Calculated properties

## LaCo2 (P6/mmm)
PBE results
K$_0$: 88 GPa

## Cs2Al2Sb2O7 (P-3m1)
r²SCAN+rVV10 results
K$_0$: 51 GPa

## hexagonal RbS (P6$_3$/mmc)
r²SCAN+rVV10 results
K$_0$: 17 GPa

## VSeS (P63mc)
r²SCAN+rVV10 results
K$_0$: 46 GPa

## tetragonal TiTaNb (I4mm)
PBE results
K$_0$: 147 GPa

## rhombohedral GdMgN$_2$ (R$\bar{3}$m)
PBE results
K$_0$: 123 GPa

## tetragonal NbV$_4$C$_4$ (I4/m)
r²SCAN results
K$_0$: 239 GPa

## DyMg7 (P4/mmm), no spin
PBE results
K$_0$: 38 GPa

## trigonal Nb$_2$PbC (P$\bar{3}$m1)
r²SCAN results
K$_0$: 76 GPa

## CsNa3Th2F12 (P-1)
r²SCAN results
K$_0$: 28 GPa

## trigonal ZrVW (P3m1)
PBE results
K$_0$: 174 GPa

## tetragonal TlSnSbO$_6$ (P$\bar{4}$2$_1$m)
r²SCAN+rVV10 results
K$_0$: 189 GPa

## AlB2-type ScB$_2$ (P6/mmm)
r²SCAN results
K$_0$: 196 GPa
experimental value: bulk modulus = 196 GPa (powder, high-pressure X-ray diffraction)

## trigonal AcAl$_2$Ge$_2$ (P$\bar{3}$m1)
r²SCAN results
K$_0$: 69 GPa

## LaAgAu (I4mm)
r²SCAN results
K$_0$: 70 GPa

## cubic ZrNbBe$_4$ (F$\bar{4}$3m)
r²SCAN results
K$_0$: 129 GPa

## tetragonal GdScBi (I4/mmm)
r²SCAN results
K$_0$: 63 GPa

## monoclinic SrAuN (C2/m)
r²SCAN results
K$_0$: 53 GPa

## Eu2Lu4Zn3Al3 (I4/mmm)
r²SCAN results
K$_0$: 57 GPa

## orthorhombic W$_3$MnB$_4$ (Pmm2), spin-restricted
r²SCAN results
K$_0$: 345 GPa

## orthorhombic ScMoN$_3$ (Pnma)
r²SCAN results
K$_0$: 253 GPa

## tetragonal Ba$_4$Bi$_2$O (I4mm)
r²SCAN results
K$_0$: 32 GPa

## tetragonal HgAu$_2$O$_4$ (I4$_1$/a)
r²SCAN results
K$_0$: 112 GPa

## orthorhombic ScPb$_2$ (Cmcm)
r²SCAN results
K$_0$: 60 GPa

## tetragonal LaPt$_2$Si$_2$ (I4/mmm)
r²SCAN results
K$_0$: 136 GPa

## Co3Ga2Al (P4/mmm)
r²SCAN results
K$_0$: 175 GPa

## hexagonal LaNiP (P6$_3$/mmc)
r²SCAN results
K$_0$: 114 GPa

## cubic MgAg$_2$In (Fm$\bar{3}$m)
r²SCAN results
K$_0$: 80 GPa

## rocksalt MoC
PBE results
K$_0$: 336 GPa

## tetragonal BaYTa$_2$N$_5$ (P4/mmm)
r²SCAN results
K$_0$: 196 GPa

## orthorhombic EuIrSnGe (Cmc2$_1$)
r²SCAN results
K$_0$: 75 GPa

## rhombohedral BeCO$_3$ (R3c)
r²SCAN+rVV10 results
K$_0$: 46 GPa